Calculations on nickel chromite in Imma, No. 74 with r²SCAN+U yield a volume of 10 Å³/atom. In the lab, NiCr2O4 (I41/amd) shows a volume of 10.07 Å³/atom (diffraction).
With r2SCAN, we obtain for AgOsO₃ in C2/m, No. 12 a largest atomic moment of 1.14 μB and a magnetisation of 0.00 T.
With PBE, we obtain for La₂RuSbSe in P4/nmm, No. 129 a volume of 27 Å³/atom.
With r2SCAN, we obtain for FeSiN2 in Pna21 a magnetic moment of 0.0 μB/atom.
With PBE, we obtain for Cr₂CN in P6̄m2, No. 187 a shear modulus of 265 GPa and a Young's modulus of 636 GPa.
Calculations on BiMn3Cr4O12 in Im-3 with r²SCAN+U yield a calculated band gap of 1.3 eV.
Calculations on CsHfO2F in Pmma with r²SCAN+rVV10 yield a calculated band gap of 4.1 eV.
Calculations on ScIrAl in P6̄2m, No. 189 with r2SCAN yield a shear modulus of 32 GPa and a Young's modulus of 89 GPa.